First-principles data

In2Ga5As7 (space group R3m) / PBEsol (remark: without LO-TO splitting) / top optical phonon 268 cm⁻¹
intermetallic CoPdAg2In (space group No. 156) / PBEsol / net moment 0.38 μB per atom
LaGeAl3 (space group No. 107) / r2SCAN / resistivity at 300 K 22.3 μΩ cm
strontium hafnium aluminum oxide Sr2HfAlO6 (space group No. 225) / HSE12+SOC / volume 12.3 Å³ per atom
D03 Fe3Ge / r²SCAN+rVV10 / volume 11.8 Å³ per atom [experimental value: Fe3Ge (P63/mmc): volume = 12.21 Å³/atom (diffraction)]
BeSiBi2 (space group No. 122) / SCAN+rVV10 / volume 26.7 Å³ per atom
PdTiGeSi (space group No. 31) / PET-MAD-S 1.6 (machine-learned potential) / shear modulus (Hill average) 43.80 GPa / Young's modulus (Hill average) 117.0 GPa / Poisson's ratio (Hill average) 0.336 / longitudinal speed of sound in a polycrystal 5.177 km/s / transverse speed of sound in a polycrystal 2.573 km/s / elastic Debye temperature 341.2 K
MgAg2GeS2Te2 (space group No. 42) / HISS / calculated smallest direct gap 1.263 eV
intermetallic Sr2Zn3 (space group No. 164) / vdW-DF-cx / lowest optical phonon at the zone centre (negative if imaginary) 60.27 cm⁻¹
AgLaMgSiGe (space group No. 20) / PBEsol / longitudinal speed of sound in a polycrystal 4.658 km/s / transverse speed of sound in a polycrystal 2.531 km/s / elastic Debye temperature 308.1 K
ordered In0.8Ga0.2N (space group No. 160) / PBEsol (remark: without LO-TO splitting) / top optical phonon 650 cm⁻¹
Sr5S4Se (space group C2/m) / PBEsol / transverse speed of sound in a polycrystal 2.910 km/s / elastic Debye temperature 319.2 K
sodium aluminum lead oxide NaAlPb2O6 (space group No. 146), on the lattice of NaFePb2O6 / r2SCAN (remark: without LO-TO splitting) / top optical phonon 598 cm⁻¹
HgCs2ClBr3 (space group No. 71) / HSE06 / calculated smallest direct gap 3.121 eV
Al4In2N3P3 (space group No. 156) / HISS / mean electron mass 0.20 electron masses
intermetallic ZrTi2Ru (space group No. 123) / PET-OMat-S (machine-learned potential) / bulk modulus 131 GPa